| compound | symmetry | case | functional | remark | result | observed |
|---|---|---|---|---|---|---|
| CsCdAs | P4/nmm | - | r²SCAN+rVV10 | - | computed smallest direct gap 0.541 eV | - |
| (110)-oriented post-perovskite magnesium metagermanate surface | - | 10.8 Å film | HISS+SOC | - | computed smallest direct gap 4.806 eV | bulk MgGeO3 (Pbca): optical gap = 5.68 eV (polycrystal, 295 K, diffuse reflectance) |
| Rb2GeBr2I2 | I4/mmm | - | DFT (PBEsol) | - | computed smallest direct gap 1.034 eV | - |
| SrGe₂P₂ | R3̄m, rhombohedral | two-dimensional (2D) nanosheet, 2 layers | hybrid DFT (HSE06) | - | computed smallest direct gap 0.526 eV | - |
| (001)-oriented ThPo₂Br₂ surface | C2/m, monoclinic | 13.5 Å film | HSEsol | doubtful: the gap is so narrow that the bands may be crossed or inverted | computed smallest direct gap 0.278 eV | - |
| ZrOTe | P4/nmm, tetragonal | - | HISS+SOC | - | computed smallest direct gap 1.547 eV; hole mass (harmonic mean over directions) 0.365 m_e | - |
| CdSnCl6 | R-3 | (10-10) surface, 9.0 Å film | HSE12 | - | computed smallest direct gap 3.187 eV | - |
| CdZn₄Se₄Te | I4̄m2, tetragonal | - | mBEEF | - | computed smallest direct gap 1.521 eV | - |
| LiTlSe₂ | I4̄2d, tetragonal | - | sX-LDA | - | computed smallest direct gap 1.380 eV | - |
| YInSe₃ | P2₁/m, monoclinic | - | hybrid DFT (HSE06) | - | computed smallest direct gap 2.254 eV | - |
| (100)-oriented Rb₃AuSn₄ surface | Pmmn, orthorhombic | 10.6 Å film | DFT (r2SCAN) | - | computed smallest direct gap 0.178 eV | - |
| Mg₂Al₂Se₅ | P3̄m1, trigonal | two-dimensional (2D) nanosheet, 2 layers | GW (G₀W₀@PBEsol) | - | computed smallest direct gap 2.744 eV | - |
| (100)-oriented Sc₂Se₂Te surface | Immm, orthorhombic | 7.8 Å film | DFT (PBEsol) | - | computed smallest direct gap 0.802 eV | - |
| KSrBr₃ | Cmcm, orthorhombic | - | hybrid DFT (HSE06) | - | computed smallest direct gap 5.504 eV | - |
| KAgSe | P4/nmm, tetragonal | - | HSEsol | - | computed smallest direct gap 1.268 eV | - |
| Hf₂N₂O | C2/m, monoclinic | - | HSEsol | - | computed smallest direct gap 3.342 eV | - |
| (112̄0)-oriented GaAl₄AsSb₄ surface | R3m, rhombohedral | 4.3 Å film | HISS | - | computed smallest direct gap 2.468 eV | - |
| Ga₃TeSeS | Cm, monoclinic | two-dimensional (2D) nanosheet, 2 layers | HSE06+D3 | - | computed smallest direct gap 2.047 eV | - |
| SiSn | C2, monoclinic | - | DFT (r2SCAN) | - | computed smallest direct gap 1.026 eV | - |
| CaNiO3 | R-3c | (11-20) surface, 5.3 Å film | r²SCAN+rVV10 | doubtful: the gap is so narrow that the bands may be crossed or inverted | computed smallest direct gap 0.141 eV | - |
| (100)-oriented CuIn₂PSe₂ surface | I4̄m2, tetragonal | 10.3 Å film | HSE12 | - | computed smallest direct gap 0.792 eV | - |
| CaLaPTe | R3m | (11-20) surface, 19.5 Å film | hybrid DFT (HSE06) | - | computed smallest direct gap 1.301 eV | - |
| (001)-oriented BaLa₂SnO₆ surface | P2₁/c, monoclinic | 8.7 Å film | hybrid DFT (HSE06) | - | computed smallest direct gap 3.820 eV | - |
| (110)-oriented Ba₄AsSe₂ surface | Cmcm, orthorhombic | 8.7 Å film | HSE12s | doubtful: the gap is so narrow that the bands may be crossed or inverted | computed smallest direct gap 0.229 eV | - |